Calculated properties

Formula	Symmetry	Case	observed	Method	Computed band gap [eV]
orthorhombic Li₂Mo₂O₅(SeO₃)₂	Pmn2₁	r2SCAN-optimized structure	-	PBE0	4.46
orthorhombic CsGdHgSe₃	Cmcm	r2SCAN+rVV10 optimized structure	band gap = 2.54 eV (orthorhombic, single crystal, (010) face)	DFT-HSE06	2.35
Aurivillius-phase SrBi₂Nb₂O₉	Cmc2₁	-	band gap = 3.43 eV (powder, UV-visible absorption edge)	optB86b-vdW	2.41
cubic Cs₂KMnF₆	Fm3̄m	-	-	rVV10	0.40
chalcopyrite CuGaS₂	-	r2SCAN-optimized structure	band gap = 2.53 eV (with an exciton binding energy of 29 meV added, extrapolated to 0 K, by photoluminescence, on a single crystal)	DFT-HSE06	2.14
hexagonal CsMnBr₃	P6₃/mmc	-	-	PBE+D3	2.10
rock-salt BaSe	-	-	band gap = 3.42 eV (NaCl type, single crystal, 2 K, indirect, X conduction band to Γ valence band)	PBE0	3.50
double perovskite Ba₂ZnWO₆	-	r2SCAN-optimized structure	-	r2SCAN with its own U and V	4.29
tetragonal Cu₂ZnSnSe₄	I4̄2m	-	Cu2ZnSnSe4 (tetragonal (kesterite or stannite), I-4): band gap = 0.93 eV (300 K, spectroscopic ellipsometry)	r2SCAN0	1.60
zinc-blende BeSe	F-43m	-	band gap = 4.3 eV (adamantine, 300 K)	revTPSS	2.72
Cs2Ba3(P2O7)2	P212121	on the r2SCAN structure	-	G₀W₀@HSE06	8.45
NaSb	P21/c	-	band gap = 0.82 eV	HSE06+D3	0.98
Li2ZnGe	F-43m	on the r2SCAN structure	-	mBJ	0.39
NiWO4	P2/c	on the r2SCAN+U structure	band gap = 2.97 eV (wolframite)	G₀W₀@r2SCAN+U with spin-orbit coupling	4.12
BiCdO2Cl	P21/m	on the r2SCAN+rVV10 structure	-	DFT-HSE06	4.17
monoclinic Zn₂MoO₄(SeO₃)	P2₁	r2SCAN-optimized structure	-	G₀W₀@r2SCAN	6.22